With DD-r2SCANH with spin-orbit coupling, we obtain for V7Nb5O30 (space group P2) a calculated bandgap energy of 3.42 eV.
Calculations on TaSbO5 (space group P21/c) with hybrid DFT (HSE06) yield a calculated bandgap energy of 2.62 eV.
With hybrid DFT (HSE06), we obtain for WSi2N4 (space group R3m) a calculated bandgap energy of 2.60 eV.
Calculations on HfLi2GeO5 (space group P4/nmm) with hybrid DFT (HSE06) yield a calculated bandgap energy of 6.14 eV.
With hybrid DFT (HSE06), we obtain for CdInAsTe (space group Pmn21) a calculated bandgap energy of 0.75 eV.
With hybrid DFT (HSE06), we obtain for Cr22VReO72 (space group Pm) a calculated bandgap energy of 1.36 eV.
With DFT (r2SCAN), we obtain for Zn2(AsO4)(OH) (space group P-1) a calculated bandgap energy of 3.15 eV.
With r2SCAN+D4, we obtain for Ag14Li3IBr18 (space group P31m) a calculated bandgap energy of 0.26 eV.
In experiments on SnNaP (P63mc), the optical gap is 0.95 eV (from a Tauc plot for an indirect gap, at an unstated temperature, by diffuse reflectance). Calculations on SnNaP (space group R-3m) with hybrid DFT (HSE06) yield a calculated bandgap energy of 1.06 eV.
With hybrid DFT (HSE06), we obtain for Pt2Er2O7 (space group Fd-3m) (remark: 4f levels left out) a calculated bandgap energy of 3.23 eV.
In experiments on MgSe (zinc blende, F-43m), the band gap is 4.05 eV (300 K). Calculations on MgSe (space group Cmc21) with hybrid DFT (HSE06) yield a calculated bandgap energy of 3.00 eV.
With hybrid DFT (HSE06), we obtain for Mo6MgO12 (space group R-3) a calculated bandgap energy of 1.63 eV.
Calculations on ordered Mg0.4Cd0.6Se (space group I-4m2) with G0W0 with spin-orbit coupling yield a calculated bandgap energy of 2.58 eV.
Calculations on BiPdZr8As3Te8 (space group R-3m) with DFT (r2SCAN) yield a calculated bandgap energy of 0.00 eV.
With hybrid DFT (HSE06), we obtain for PbFCl-type CaClF a calculated bandgap energy of 7.29 eV.
Calculations on CdSrBa2NaAsS3 (space group R3m) with DFT (r2SCAN) yield a calculated bandgap energy of 1.47 eV.